## Sb2Se2SrTe8 (space group C222_1)
r2SCAN results
bulk modulus: 16 GPa

## CaNi3O5 (space group P2_1/m)
r2SCAN results
cell volume per atom: 9.8 Å3/atom

## CdK2S2SeSnTe (space group P1)
r²SCANh, of the electrons alone, at long wavelengths results
birefringence: 0.346
refractive index (RI): 2.211

## AlSb (space group F-43m), (110) surface
r²SCAN+rVV10 results
VBM depth below vacuum: 5.09 eV
lab value: ionisation energy 5.22 eV ((110) face)